Computed values

[r2SCAN] HfO₂ in C2/m, (100) biaxial strain, ε = +0.8%: volume = 14.4 Å³ per atom [experiment: unstrained HfO2 (P21/c): volume 11.53 Å³/atom (diffraction)]